Simulation summary

1. (100)-oriented PtK$_2$H$_4$ surface [P4$_2$/mnm, #136], t$_{film}$ = 13.9 Å: HISS computed smallest direct gap 4.494 eV
2. Au$_2$MgF$_8$ [C2/m, #12], 2D slab, 1 ML: HISS+SOC computed smallest direct gap 5.292 eV
3. InSb$_3$STe$_5$ [Cm, #8], 2D slab, 1 ML: HISS computed smallest direct gap 1.265 eV
4. (100)-oriented SrKBr$_3$ surface [Cmcm, #63], t$_{film}$ = 8.8 Å: HISS+SOC computed smallest direct gap 5.085 eV
5. Ba2Ag2AsSb [P-6m2], (11-20) surface, 7.0 Å film: r2SCAN computed smallest direct gap 0.302 eV
6. (100)-oriented HgPdTl$_2$Cl$_6$ surface [C2/m, #12], t$_{film}$ = 10.3 Å: HSE06 computed smallest direct gap 3.094 eV
7. (100)-oriented ordered Mg$_{0.2}$Cd$_{0.4}$Hg$_{0.4}$S surface [Imm2, #44], t$_{film}$ = 4.1 Å: HSEsol computed smallest direct gap 2.500 eV
8. (010)-oriented AlGaS$_2$Se surface [Cm, #8], t$_{film}$ = 7.5 Å: HSE06 computed smallest direct gap 3.092 eV
9. CoTeBr [C2/m, #12], 2D slab, 3 ML: r2SCAN computed smallest direct gap 0.993 eV
10. (100)-oriented Sn$_3$Ge$_2$Si surface [I$\bar{4}$m2, #119], slab thickness 8.6 Å, H-passivated: PBEsol+D3 computed smallest direct gap 0.826 eV
11. (100)-oriented ordered Zr$_{0.5}$Ti$_{0.5}$GeO$_4$ surface [Cmm2, #35], t$_{film}$ = 9.6 Å: HISS computed smallest direct gap 3.562 eV
12. (001)-oriented RbBS$_3$ surface [P2$_1$/c, #14], t$_{film}$ = 5.6 Å: HSE06 computed smallest direct gap 3.294 eV
13. MgSnN2 [Pna21], (100) surface, 8.9 Å film: PBEsol computed smallest direct gap 0.408 eV; vs experiment: bulk MgSnN2 (alloy, Fm-3m): band gap 2.3 eV
14. ordered MoSe$_{1.75}$S$_{0.25}$ [R3m, #160], 2D slab, 1 ML: HSEsol computed smallest direct gap 2.020 eV
15. (0001)-oriented lutetium(III) oxide surface [R$\bar{3}$c, #167], t$_{film}$ = 7.4 Å: HSE06 computed smallest direct gap 3.693 eV; vs experiment: bulk Lu2O3 (cubic, Ia-3): band gap 5.8 eV
16. (11$\bar{2}$0)-oriented ordered Ga$_{0.2}$Al$_{0.8}$As$_{0.2}$Sb$_{0.8}$ surface [R3m, #160], t$_{film}$ = 6.4 Å: PBEsol+D3(BJ) (remark: doubtful: the gap is so narrow that the bands may be crossed or inverted) computed smallest direct gap 0.202 eV